Computed values

cubic LaOF in F-43m, no. 216 / r²SCAN / average volume per atom: 15.8 Å³/atom [experiment: LaOF (R-3m): volume 15.96 Å³/atom (diffraction)]
MgNb4O10 in P1 / r²SCAN / average volume per atom: 11.8 Å³/atom
LiMgPt in Cmcm / GGA-PBEsol / average volume per atom: 15.1 Å³/atom
Zn3MnO4 in P3m1 / r2SCAN+U / average volume per atom: 12.2 Å³/atom
AlMgB4 in Immm, no. 71 / r²SCAN / average volume per atom: 8.8 Å³/atom
Cu2SiSe3 in Cc, no. 9 / r²SCAN / average volume per atom: 20.7 Å³/atom
Sn20Au3Ba4 in R3m, no. 160 / r²SCAN / average volume per atom: 32.2 Å³/atom
Zr2MgS4 in Fd-3m, no. 227 / r²SCAN / average volume per atom: 21.6 Å³/atom
MoZn3O4 in P42/mmc, no. 131 / r2SCAN+U / average volume per atom: 12.4 Å³/atom
Mg2Rh2B in Immm / r²SCAN / average volume per atom: 14.3 Å³/atom
CsAuSiTe3 in P213 / r2SCAN+rVV10 / average volume per atom: 35.8 Å³/atom
ThB2C in R-3m / r2SCAN+rVV10 / average volume per atom: 12.3 Å³/atom
Ca2Dy2Ti2TaNbO8N4 in P1 / r²SCAN / average volume per atom: 11.8 Å³/atom
VTiO3 in C2/m, no. 12 / r2SCAN+U / average volume per atom: 10.9 Å³/atom
NiHgO3 in P63/m, no. 176, spin-unpolarized / r2SCAN+U / average volume per atom: 12.3 Å³/atom
pyrite-type GeO2 / r²SCAN / average volume per atom: 8.6 Å³/atom [experiment: GeO2 (P42/mnm): volume 9.26 Å³/atom (diffraction)]